Calculated properties

Measurements on unstrained ZnO (P63mc) find a volume of 11.90 Å³/atom (293 K, diffraction). We ran Tersoff (force field) on wurtzite zinc oxide (under biaxial strain of -0.75% in the (10-10) plane) and found that its volume is 11.7 Å^3/atom.
We ran mBEEF on PtIr2Ti3 (P4/mmm) (under biaxial strain of -1.2% in the (001) plane) and found that its volume is 14.5 Å^3/atom.